CuPt-ordered In2PAs [R3m] / DFT-PBEsol / lattice constant a: 4.222 Å / lattice constant c: 20.70 Å / density: 5.231 g/cm³ / mean distance to the nearest neighbour: 2.566 Å / shortest distance from In to its first shell of neighbours: 2.544 Å / longest distance from In to its first shell of neighbours: 2.628 Å
HgZnPI [Pmm2], +1% biaxial strain in the (001) plane / DFT-PBEsol / lattice constant a: 4.152 Å / lattice constant b: 4.472 Å / lattice constant c: 6.100 Å / density: 6.215 g/cm³ / mean distance to the nearest neighbour: 2.473 Å / shortest distance from Zn to its first shell of neighbours: 2.329 Å
ordered In0.75Al0.25N [#12] / DFT-PBEsol / lattice constant a: 10.11 Å / lattice constant b: 4.549 Å / lattice constant c: 9.025 Å / density: 7.658 g/cm³ / mean distance to the nearest neighbour: 2.158 Å / β of the conventional cell: 116.8 °
ThCr2Si2-type Co2LaP2, +3% biaxial strain parallel to (110) / DFT-PBEsol / lattice constant a: 3.692 Å / lattice constant c: 11.72 Å / density: 6.636 g/cm³ / mean distance to the nearest neighbour: 2.375 Å / shortest distance from P to its first shell of neighbours: 2.199 Å / longest distance from P to its first shell of neighbours: 2.199 Å [experiment: unstrained Co2LaP2 (I4/mmm): a = 3.815, c = 11.04 Å]